With BLYP, we obtain for europium manganite (EuMnO3) (Pnma) an effective isotropic shear modulus μ of 66.0 GPa, a tensile modulus (isotropic) of 172 GPa, a Poisson's ratio of a randomly oriented polycrystal of 0.306, an elastic constant C11 of 203 GPa, an elastic constant C12 of 110 GPa and an elastic constant C13 of 95.6 GPa.
With PBE0, we obtain for VCl3 (R-3) a cell volume per atom of 27.6 A^3/atom. In experiments on VCl3 (R-3), the volume is 22.62 Å³/atom (diffraction).
Calculations on silver aluminum ditelluride (AgAlTe2) (I-42d) with HSE06, corrected for spin-orbit coupling yield a formation energy from the elements of -0.49 eV per atom.
With BLYP, we obtain for δ-dinickel silicide (remark: it relaxed far from the starting structure) an effective isotropic shear modulus μ of 39.6 GPa, a tensile modulus (isotropic) of 109 GPa, a Poisson's ratio of a randomly oriented polycrystal of 0.383, an elastic constant C11 of 163 GPa, an elastic constant C12 of 154 GPa and an elastic constant C13 of 119 GPa. Experimentally, it has a Young's modulus of 160.88 GPa.
With LDA, we obtain for Nb2K3AsSe11 (Cc) a cell volume per atom of 25.4 A^3/atom. Experiment gives it a volume of 27.76 Å³/atom (diffraction).
With PBE, we obtain for Heusler Co2TiSn (Fm-3m) a cell volume per atom of 14.1 A^3/atom. When Co2TiSn (Fm-3m) is measured, the volume is 13.91 Å³/atom (diffraction).
Calculations on tetragonal CsAuCl3 perovskite (I4/mmm) with HSEsol yield a cell length a of 7.416 angstrom and a unit-cell parameter c of 10.895 angstrom. When it is measured, a = 7.49, c = 10.87 Å (tetragonal perovskite superlattice).
With G0W0 from r²SCAN, we obtain for CdBiO2Cl (P2_1/m) (structure from r2SCAN with the rVV10 vdW correction) a theoretical band gap of 4.66 eV.
With AM05, we obtain for ZnMn2As2 (P-3m1) a cell length a of 3.835 angstrom and a unit-cell parameter c of 6.542 angstrom. Experimentally, it has a = 4.099, c = 6.572 Å (diffraction).
Calculations on fct iron platinum with r2SCAN yield a net magnetization of 1.79 μ_B/atom. Measurements on it find a net moment of 1.7 μB/atom.
With optB86b-vdW, we obtain for Co2SiO4 (Pnma) a formation energy from the elements of -1.62 eV per atom. As measured, it has a formation enthalpy of -336.2 kcal/mol (298 K).
With revTPSS, we obtain for barium nickel tungstate (Ba2NiWO6) (Fm-3m) a site-resolved spin magnetic moment of Ni of 1.61 μB. In experiments on it, the ordered moment is 2.3 μB (perovskite, for Ni, neutron diffraction).
With vdW-DF-cx, we obtain for ReCl3 (R-3m) a cell length a of 10.168 angstrom and a unit-cell parameter c of 20.915 angstrom. In the lab, it shows a = 10.27, c = 20.37 Å.
With r²SCANh, we obtain for CsCl-type caesium bromide (Pm-3m) an effective isotropic shear modulus μ of 9.34 GPa, a tensile modulus (isotropic) of 23.3 GPa, a Poisson's ratio of a randomly oriented polycrystal of 0.250, an elastic constant C11 of 30.8 GPa, an elastic constant C12 of 7.9 GPa and an elastic constant C13 of 7.9 GPa. In the lab, it shows a shear modulus of 8.8 GPa, a Young's modulus of 22.7 GPa (polycrystal, 260 K, Hill average computed from single-crystal elastic constants), a Poisson's ratio of 0.263 (CsCl type, single crystal, 286 K, Hill average of single-crystal constants, ultrasonic pulse), a C11 of 30.77 GPa (CsCl type, single crystal, 286 K, adiabatic) and a C12 of 7.8 GPa (300 K).
Calculations on tetragonal lead(II) titanate (P4mm) with r²SCAN+rVV10 yield a formation energy from the elements of -2.60 eV per atom. Experimentally, it has a formation enthalpy of -286.5 kcal/mol (distorted CaTiO3 type, 298 K).
Calculations on A15 niobium-three-tin (Pm-3n) with B3LYP yield a cell length a of 5.341 angstrom. Measurements on it find a = 5.293 Å (A15, 298 K, cubic, stoichiometric).
Calculations on Heusler FeCo2Si with OFR2 yield a cell length a of 5.572 angstrom. Measurements on it find a = 5.64 Å (L2_1 Heusler, powder X-ray diffraction).
With revPBE+D3, we obtain for Ga3CuK2Se6 (C2/c) a theoretical direct gap E_g^dir of 1.38 eV.
With AM05, we obtain for C15 V2Ta (Fd-3m) an effective isotropic shear modulus μ of 38.0 GPa, a tensile modulus (isotropic) of 107 GPa, a Poisson's ratio of a randomly oriented polycrystal of 0.415, an elastic constant C11 of 276 GPa, an elastic constant C12 of 179 GPa and an elastic constant C13 of 179 GPa. In the lab, V2Ta (Fd-3m) shows a shear modulus of 47.8 GPa (10 K, resonant ultrasound spectroscopy) and a Poisson's ratio of 0.375 (300 K, resonant ultrasound spectroscopy). In the lab, V2Ta (alloy, Im-3m) shows a Young's modulus of 143.8 GPa (295 K, resonant ultrasound spectroscopy).
Calculations on Cr2(SO4)3 (R-3) with vdW-DF-cx (remark: in its own antiferromagnetic order) yield a net magnetization of 0.00 μ_B/atom.
Calculations on rock-salt MgS (Fm-3m) with RPBE yield a cell length a of 5.281 angstrom. When it is measured, a = 5.2 Å (298 K, X-ray powder diffraction).
Calculations on rhombohedral cesium trichlorogermanate (R3m) with r2SCAN yield a formation energy from the elements of -1.53 eV per atom.
Calculations on ilmenite-type nickel titanium trioxide with rev-vdW-DF2 yield a cell length a of 5.039 angstrom and a unit-cell parameter c of 13.677 angstrom. In experiments on it, a = 5.031, c = 13.788 Å (ilmenite, 298 K).
Calculations on monoclinic lanthanum dititanate (r2SCAN-optimized structure) with r²SCAN0 yield a theoretical direct gap E_g^dir of 5.56 eV. In experiments on it, the optical gap is 4.0 eV.